First-principles data

Compound  Symmetry  Case  lab value  Method  Remark  Magnetic moment [μB/atom]
trigonal CrAu2O2  P-3m1  (0001) biaxial strain, ε = -0.5%  -  MS-PBEl  doubtful: the k-mesh, or the interpolation on it, may be too coarse  0.54
L12 Pd3V  -  +2.4% (111) biaxial strain, out-of-plane dimension fixed  -  r2SCAN+rVV10  not the ground state  0.37
orthorhombic PtFe  Pmma  -  PtFe (P4/mmm): saturation moment per atom = 1.7 μB (magnetization)  AM05+SOC  -  0.00
tetragonal VLaNaO4  P4/nmm  -0.75% uniaxial deformation along [001]  -  TM  not the ground state  0.14